Calculated properties

compound  space group  system  method  remark  result  lab value
γ-copper(I) iodide  F-43m, #216  -  PBEsol  doubtful  total (electronic + ionic) dielectric constant 7.7  static permittivity 6.5
Mn6SnGeC2  P4/mmm  -  PET-OMat-S (machine-learned potential)  without LO-TO splitting  ω_max(Γ) 664 cm⁻¹  -
Ta3WC4  C2/c, #15  -  r2SCAN  -  E_f -0.49 eV per atom  -
Co  Fm-3m  -  r2SCAN  -  density of electronic states g(E) within roughly 0.2 eV on either side of the Fermi level 0.645 states/eV per atom; Fermi-surface average of v_F 5.391 10⁵ m/s; spin polarization near the Fermi level -60.83 %; polycrystalline shear modulus in the Voigt-Reuss-Hill approximation 111.9 GPa; modulus of elasticity (Hill average) 286.4 GPa; single-crystal elastic constant C11 295.8 GPa  Young's modulus 199.7 GPa (β (fcc), 298 K), C11 225 GPa (298 K); Co (P63/mmc): shear modulus 76.5 GPa
vanadium ditelluride  -  2D slab  PBEsol  -  WF 5.07 eV  -
Hf2TiGeO8  P2  -  r2SCAN  -  lattice parameter a 5.428 angstrom; unit-cell parameter b 5.445 angstrom; lattice parameter c 5.691 angstrom; theoretical density 6.774 g/cm^3; average nearest-neighbor distance 1.928 angstrom; angle between the a and c axes of the conventional cell 118.1 deg  -
Ru2Pt  P63/mmc, #194  -  PBE  doubtful: it includes the strain energy of another functional's geometry  E_f 0.04 eV per atom  -
ordered Sn0.25Ge0.75Se  Pm, #6  ε_biax = +1.5% in the (001) plane  rev-vdW-DF2  -  cell volume per atom 25.0 Å^3/atom  -